r2SCAN predicts that Mo3Sb in Pm-3n (+2% isotropic strain within the (001) plane) has a density of states within about 0.2 eV of the Fermi level of 0.683 states/eV per atom, an energy relative to the unstrained cell of 17.30 meV/atom and a mean in-plane stress, positive in tension of 8.251 GPa.
HSE06 predicts that Ca5SrTe6 in C2/m (remark: doubtful) has a mean electron mass of 0.34 electron masses.
WC predicts that BiNbO4 in Cmc21 (remark: doubtful: it includes the strain energy of another functional's geometry) has an energy of formation of -2.18 eV per atom.
LDA predicts that Al4Co5Ti in P4/mmm has a net moment of 0.00 μB per atom.
PET-OMat-S (machine-learned potential) gives Al6Co5Mn in Cmmm a shear modulus (Hill average) of 96.90 GPa, a Young's modulus (Hill average) of 244.0 GPa, a Poisson's ratio (Hill average) of 0.259, a longitudinal speed of sound in a polycrystal of 7.032 km/s, a transverse speed of sound in a polycrystal of 4.010 km/s and an elastic Debye temperature of 583.7 K.
PBEsol gives Al3Fe4Mn in P4/mmm (+1% [001] uniaxial strain) a volume of 11.2 Å³ per atom.
LDA predicts that Ag2HgGeSe2Te2 in P1 (remark: doubtful: it includes the strain energy of another functional's geometry) has an energy of formation of 0.02 eV per atom.
HSE06+D3(BJ) predicts that hexachlorobenzene (C6Cl6) has a mean electron mass of 0.73 electron masses.
RPA@r²SCAN gives α-oxygen (O) (initial structure: C2/c) (remark: doubtful: it includes the strain energy of another functional's geometry) an energy relative to the C2/m structure of -0.04 meV/atom.
MACE-MPA-0 (machine-learned potential) predicts that Ta2NbRe4 in C2/m has a bulk modulus of 330 GPa.
PBEsol+SOC predicts that Fe in Fm-3m has a density of states within about 0.2 eV of the Fermi level of 1.644 states/eV per atom, a largest spin moment on one atom of 0.420 μB and a largest orbital moment on one atom, in size of 0.010 μB. Experimentally, Fe (γ (fcc), Fm-3m) has an ordered moment of 0.7 μB (for Fe, approximate, metastable γ-Fe at low temperature).
PBEsol predicts that Pb4SnS3Se2 in I4/mmm has a lowest optical phonon at the zone centre (negative if imaginary) of -75.86 cm⁻¹.
r2SCAN predicts that CrCs2ClBr5 in I4mm (under biaxial strain of +2.4% in the (001) plane, other dimensions fixed) has a density of states within about 0.2 eV of the Fermi level of 1.289 states/eV per atom, a spin polarisation near the Fermi level of 55.98 %, a largest spin moment on one atom of 2.840 μB, an energy relative to the unstrained cell of 3.274 meV/atom and a mean in-plane stress, positive in tension of 0.546 GPa.
SevenNet-0+D3(BJ) (machine-learned potential) predicts that AlBiO3 in R3m has a volume of 11.1 Å³ per atom.
PET-OMat-S (machine-learned potential) gives Cu4U2Sb5 in I4/mmm an elastic constant C44 of 27.53 GPa, a Poisson's ratio (Hill average) of 0.319, a longitudinal speed of sound in a polycrystal of 3.554 km/s, a transverse speed of sound in a polycrystal of 1.833 km/s and an elastic Debye temperature of 220.4 K.
r²SCAN+D3(BJ) gives Ga7InSe5S3 in P3m1 (at 4.5 gigapascals) a mean electron mass of 0.52 electron masses.
TM predicts that Sn3Se4 in C2/m (at 4.5 gigapascals) has a volume of 24.7 Å³ per atom.
r²SCAN+D3(BJ) gives C32H30O8S2 in P-1 (at 0.5 gigapascals) a hole mass (harmonic mean over directions) of 5.321 m_e.
WC predicts that double perovskite RuLa2LiO6 has a largest spin moment on one atom of 1.793 μB. Experimentally, RuLa2LiO6 (P21/c) has an ordered moment of 2.2 μB (for Ru, give or take 0.2, by neutron diffraction).
r2SCAN gives Ta6TiV3Ag2 in I4mm a density of 12.49 g/cm³, a mean distance to the nearest neighbour of 2.739 Å, a lattice constant a of 4.502 Å, a lattice constant c of 19.71 Å and a mean distance from the Ta site to its first shell of neighbours of 2.939 Å.
r2SCAN predicts that GaNiSe2 in P-4m2 has a lattice constant a of 3.832 Å, a lattice constant c of 5.674 Å, a density of 5.707 g/cm³, a mean distance to the nearest neighbour of 2.352 Å, a shortest distance from Ga to its first shell of neighbours of 2.454 Å and a longest distance from Ga to its first shell of neighbours of 2.454 Å.
RPA@r²SCAN predicts that PdMn2Ti3 in P4/mmm has an energy of formation of -0.41 eV per atom.
BEEF-vdW gives Al3AgY4 in Pmm2 a density of states within about 0.2 eV of the Fermi level of 1.016 states/eV per atom.
PBEsol predicts that Au4Ti in C2/m has a lowest optical phonon at the zone centre (negative if imaginary) of 73.36 cm⁻¹.